DFT results

At the r2SCAN level, rock-salt plutonium monoarsenide shows an E_f of -1.4 eV/atom. At the r2SCAN level, spinel CdSc2S4 shows an E_f of -1.8 eV/atom. At the r2SCAN level, indium oxide fluoride (InOF) (Fddd) shows an E_f of -2.2 eV/atom. According to r2SCAN, K2CdSiO4 (Pc) has an E_f of -2.2 eV/atom. According to PBEsol, zirconium diantimonide (ZrSb2) (Pnma) has an E_f of -0.6 eV/atom. At the PBE level, NbSiAs (Cmcm) shows an E_f of -0.4 eV/atom. According to vdW-DF3-opt2, zirconium nitride fluoride (ZrNF) (R-3m) has an E_f of -2.7 eV/atom. According to r2SCAN, Pd2ZrAl (R-3m) (no spin) has an E_f of -0.8 eV/atom. According to r2SCAN, Ba3Pd2Tl (P-3m1) has an E_f of -0.4 eV/atom. According to r2SCAN+rVV10, AcSBr (Pnma) has an E_f of -2.5 eV/atom. According to r2SCAN, niobium(II) oxide (NbO) (Pm-3m) has an E_f of -2.2 eV/atom. In the lab, NbO (Pm-3m) shows a formation enthalpy of -419.7 kJ/mol (298 K, Kubaschewski thermochemical tables). According to r2SCAN+rVV10, chromium(III) oxide chloride (CrOCl) (Pmmn) has an E_f of -2.1 eV/atom. Experimentally, it has a formation enthalpy of -139 kcal/mol. According to HSE06, ordered Na0.5Li0.5I0.5Br0.5 (P3m1) has an E_f of -1.5 eV/atom. According to r2SCAN, ErRuSi (Pnma) has an E_f of -0.9 eV/atom. According to r2SCAN, RbAl(OH)4 (I-4) has an E_f of -1.7 eV/atom. According to HSE06+D3, chalcopyrite cadmium silicon diarsenide has an E_f of -0.1 eV/atom. Experimentally, it has a formation enthalpy of -74.5 kJ/mol. According to r2SCAN, SrHf2Pd2 (I4/mmm) has an E_f of -0.5 eV/atom. According to r2SCAN, calcium monoaluminate (CaAl2O4) (P2_1/m) has an E_f of -3.3 eV/atom. When CaAl2O4 (P21/c) is measured, the formation enthalpy is -2321.3 kJ/mol (298 K). At the r2SCAN level, AcPdCu4 (Cmmm) shows an E_f of -0.3 eV/atom. According to r2SCAN, AgCuZnI4 (I-4) has an E_f of -0.4 eV/atom. At the r2SCAN level, La2AlSi2 (Cmcm) shows an E_f of -0.7 eV/atom. According to r2SCAN, TbNi2As2 (Pnma) has an E_f of -0.9 eV/atom. At the r2SCAN+rVV10 level, Th2Ge2Te (I4/mmm) shows an E_f of -0.9 eV/atom. According to HSE06+D3, TaS2Br2 (P-1) has an E_f of -0.9 eV/atom. According to r2SCAN, BaTb2PdO5 (P4/mbm) has an E_f of -3.0 eV/atom. According to r2SCAN, CsPt2P2 (I4/mmm) has an E_f of -0.6 eV/atom. At the r2SCAN level, Cs6LaSc(AsO4)4 (Pm) shows an E_f of -2.2 eV/atom. At the r2SCAN level, LaCoNi3Zn (P-6m2) shows an E_f of -0.2 eV/atom. At the r2SCAN level, DyGa3Te4 (P2/m) shows an E_f of -0.7 eV/atom. According to r2SCAN+rVV10, ThPt3B2 (P6/mmm) has an E_f of -0.5 eV/atom. At the r2SCAN level, Cs2SnO3 (Cmcm) shows an E_f of -1.8 eV/atom. At the r2SCAN level, Pd9B (R-3) shows an E_f of -0.1 eV/atom.